chalcopyrite GaAgS$_{2}$ in No. 122, (001)-plane biaxial strain: +1%; DFT (PBE); calculated E$_{gap}$ 0.93 eV [expt.: unstrained GaAgS2 (I-42d): band gap = 2.7 eV]
Ru$_{5}$W$_{2}$Ta$_{3}$ in No. 10, (001)-plane biaxial strain: +1%; DFT (PBE); calculated E$_{gap}$ 0.00 eV
BaSnN3 in Pm-3m, at 6 GPa; DFT (PBE); DOS within ~0.2 eV of E$_{F}$ 1.107 states/eV per atom
WVSe$_{4}$ in No. 187; PBE+D3(BJ); DOS within ~0.2 eV of E$_{F}$ 0.257 states/eV per atom; spin polarization near the Fermi level -29.60 %; largest local magnetic moment (spin contribution) 0.837 μB
ScH$_{2}$Cl in No. 191; PET-OMAD-S (machine-learned potential) (remark: without LO-TO splitting); highest-frequency Γ mode without LO–TO splitting 1346 cm-1
SnSrS$_{2}$ in No. 14; DFT-LDA; calculated E$_{gap}$ 1.18 eV
CuInCo$_{2}$ in No. 8; DFT (PBEsol); ΔH$_{f}$ 0.21 eV/atom
AlSb in F-43m, +3% biaxial strain in the (111) plane, other dimensions held; r²SCAN+SOC; average electron effective mass 0.17 m_0 [expt.: unstrained AlSb (F-43m): electron mass = 0.3 m_e (optical)]
AlB$_{2}$N$_{3}$ in No. 8; DFT-LDA; average electron effective mass 0.86 m_0
FePtPdNi in Pmmm, -2.4% biaxial strain in the (010) plane; DFT (PBE); lattice constant a 3.588 Å; lattice parameter b 3.951 Å; c 3.775 Å; volumetric mass density 12.91 g/cm³; average nearest-neighbor distance 2.604 Å; min. Pd–1NN distance 2.604 Å
30R-ZnS, initially R3m, polymorph 1; DFT (PBEsol); mean atomic volume 19.2 Å^3/atom [expt.: ZnS (16-layer polytype, P63mc): volume = 19.78 Å³/atom (diffraction)]
Li3Zn in Fm-3m; DFT (PBEsol) (remark: without LO-TO splitting); highest-frequency Γ mode without LO–TO splitting 377 cm-1